Computed values

FeSbSe (P2$_1$/c, no. 14)
functional: r2SCAN meta-GGA
calculated minimum direct band gap: 0.78 eV

aluminum chromium selenide (Al$_2$CrSe$_4$) (C2/m, no. 12)
functional: HSE06 hybrid DFT
calculated minimum direct band gap: 1.05 eV

calcium platinum iodide (Ca$_3$PtI$_4$) (P$\bar{3}$m1, no. 164)
functional: HSE06 hybrid DFT
calculated minimum direct band gap: 2.35 eV

OsSbAs (Pmn21)
functional: HSE06 hybrid DFT
calculated minimum direct band gap: 1.53 eV

cesium silver palladium fluoride (CsAgPd$_2$F$_6$) (Pmn2$_1$, no. 31)
functional: r2SCAN meta-GGA
calculated minimum direct band gap: 2.04 eV

YBiOSe$_2$ (P$\bar{3}$m1, no. 164)
functional: HSE06 hybrid DFT
calculated minimum direct band gap: 2.03 eV

copper(I) tetrathiophosphate (I$\bar{4}$2m, no. 121)
functional: HSE06 hybrid DFT
calculated minimum direct band gap: 2.28 eV

silver niobium fluoride (AgNbF$_6$) (R$\bar{3}$, no. 148)
functional: HSE06 hybrid DFT
calculated minimum direct band gap: 4.53 eV

yttrium(III) phosphate (I4$_1$/a, no. 88)
functional: HSE06 hybrid DFT
calculated minimum direct band gap: 7.35 eV
measured: YPO4 (I41/amd): optical gap 8.55 eV (powder, 7 K, exciton peak in VUV luminescence excitation spectrum)

RbLiBeCl4 (I-4)
functional: DFT (PBE)
calculated minimum direct band gap: 5.81 eV

RbSbSe (Pnma)
functional: HSE06 hybrid DFT
calculated minimum direct band gap: 1.07 eV

iron titanium iodide (FeTiI$_4$) (P$\bar{3}$m1, no. 164)
functional: r2SCAN+U
calculated minimum direct band gap: 1.26 eV

BiCuOTe (P4/nmm)
functional: HSE06 hybrid DFT
calculated minimum direct band gap: 0.79 eV

Bi3O3SCl (P4/nmm)
functional: HSE06 hybrid DFT
calculated minimum direct band gap: 2.12 eV

Ac2MgTiO6 (R-3)
functional: HSE06 hybrid DFT
calculated minimum direct band gap: 5.01 eV

CuMnSeI (P3m1, no. 156)
functional: HSE06 hybrid DFT
calculated minimum direct band gap: 3.22 eV